crystal & space group & system & method & remark & result & expt. \\
\hline
Cu$_{4}$P$_{3}$S$_{4}$ & P$\bar{1}$ & cell parameters taken from Cu$_{4}$P$_{3}$Se$_{4}$ & DFT-LDA & - & theoretical band gap 1.03 eV & - \\
Nb$_{3}$Sb$_{2}$ & R$\bar{3}$m & under 4 GPa pressure & DFT (PBEsol) & - & volume 20.2 Å³/atom & - \\
Ba$_{2}$Ga$_{2}$O$_{5}$ & Imma & - & HSE06 hybrid DFT & - & theoretical smallest direct gap 2.756 eV; median energy of the optical transitions 10.35 eV & - \\
KLiMnCl6 & P312 & - & DFT-LDA & - & net magnetic moment 0.33 μB/atom & - \\
rock-salt thallous chloride & Fm$\bar{3}$m & -1% isotropic strain within the (110) plane & GAM & - & energy relative to the unstrained cell 0.866 meV/atom; mean in-plane stress, positive in tension -0.287 GPa & - \\
CrHfPt$_{6}$ & P4/mmm & - & DFT (PBEsol) & - & theoretical band gap 0.00 eV & - \\
FrAg2CuSe2 & C2/m & - & DFT (PBEsol) & without LO-TO splitting & highest zone-center phonon frequency 317 cm-1 & - \\
double perovskite strontium aluminum tantalate & - & - & r2SCAN meta-GGA & - & volume 11.8 Å³/atom & - \\
Ru3Ir4Co & Amm2 & +1.5% uniaxial strain along [100] & r2SCAN meta-GGA & - & longest distance from Co to its first shell of neighbours 2.680 Å; mean transverse strain -0.424 % & - \\
FeOSe & P2$_{1}$/c & biaxially strained by +2.4% in the (100) plane, cell otherwise fixed & HSE06 hybrid DFT & - & mean distance to the nearest neighbour 1.914 Å; shortest distance from Se to its first shell of neighbours 1.852 Å; longest distance from Se to its first shell of neighbours 2.385 Å & - \\
AlCu$_{4}$InS$_{6}$ & Cm & under uniaxial strain of -1% in the [001] direction & rev-vdW-DF2 & - & density of states within about 0.4 eV of the Fermi level 0.519 states/eV per atom & - \\
SnReS2Se2 & C2/m & - & r2SCAN+rVV10 & - & volume 23.3 Å³/atom & - \\
C$_{6}$H$_{6}$S$_{6}$ & P2$_{1}$/c & under 3 GPa pressure & HSE06+D3 & - & longest distance from C to its first shell of neighbours 1.094 Å; change in volume -15.79 % & - \\
C$_{10}$H$_{6}$S$_{2}$ & P$\bar{1}$ & under 1 GPa pressure & r2SCAN+D3(BJ) & - & longest distance from H to its first shell of neighbours 1.081 Å; change in volume -6.404 % & - \\
AlOSc$_{3}$ & Pm$\bar{3}$m & +1.5% isotropic strain within the (111) plane & r2SCAN-L & - & density of states within about 0.2 eV of the Fermi level 0.715 states/eV per atom; energy relative to the unstrained cell 4.429 meV/atom; mean in-plane stress, positive in tension 3.286 GPa & - \\
TaMo2 & Fd-3m & - & DFT-LDA & - & formation energy 0.06 eV/atom & - \\
Al$_{2}$As$_{3}$In$_{2}$N & P3m1 & cell parameters taken from In$_{2}$Ga$_{2}$NAs$_{3}$ & r2SCAN meta-GGA & - & mean distance to the nearest neighbour 2.378 Å; mean distance from the Al site to its 4 nearest neighbours 2.403 Å & - \\
rhodochrosite (manganese(II) carbonate) & - & under uniaxial strain of +2% in the [0001] direction & r2SCAN meta-GGA & - & lattice constant a 4.752 Å; lattice constant c 15.82 Å; density 3.701 g/cm³; mean distance to the nearest neighbour 1.471 Å; shortest distance from O to its first shell of neighbours 1.292 Å; longest distance from O to its first shell of neighbours 1.292 Å & unstrained MnCO3 (R-3c): a = 4.775, c = 15.648 Å (single crystal, single-crystal X-ray diffraction); unstrained MnCO3 (hexagonal, R-3c): density = 3.7 g/cm³ (298 K) \\
GeLi$_{2}$MgTe$_{4}$ & I$\bar{4}$ & - & WC & - & formation energy -0.55 eV/atom & - \\
GeSi$_{2}$Sn & Pmm2 & +1.5% isotropic strain within the (001) plane & GFN1-xTB (tight binding) & - & energy relative to the unstrained cell 2.915 meV/atom; mean in-plane stress, positive in tension 1.264 GPa & - \\
CaHfSiO5 & C2/c & - & MACE-MPA-0 (machine-learned potential) & without LO-TO splitting & highest zone-center phonon frequency 946 cm-1 & - \\
FeHfTa$_{4}$ & C2/m & - & DFT (PBEsol) & - & volume 16.9 Å³/atom & - \\
Al$_{3}$As$_{2}$P & P$\bar{3}$m1 & - & HSE06 hybrid DFT & doubtful & density of states within about 0.2 eV of the Fermi level 0.254 states/eV per atom & - \\
Co$_{8}$NbTaW$_{2}$ & P3m1 & - & HSE06 hybrid DFT & - & theoretical band gap 0.00 eV & - \\